A neutral Pb interstitial (Pb_{i}) in PbPoMnO6 (P312) (27-atom cell) was studied in r2SCAN, where its largest displacement of a host atom equals 0.402 Å.
AlB2-type yttrium diboride (P6/mmm) was studied in r2SCAN, where its cell length a equals 3.301 Å, its length of lattice vector c equals 3.863 Å, its calculated density equals 5.036 g/cc, its avg. NN distance rNN equals 2.175 Å and its shortest interatomic distance equals 1.906 Å. In the lab, it shows a = 3.304, c = 3.846 Å (diffraction) and a density of 5.05 g/cm³ (AlB2 type, calculated from the unit cell).
Within r2SCAN+rVV10, the (1 0 1) facet of Mn5V4Nb (P4/mmm) (11.3 Å film) is found to have a workfunction of 4.0 eV.
Zn2CdS3 (R3m) was studied in r2SCAN, where its calculated largest gap near EF equals 2.032 eV and its calculated energy separation between the highest filled and lowest empty states equals 2.032 eV.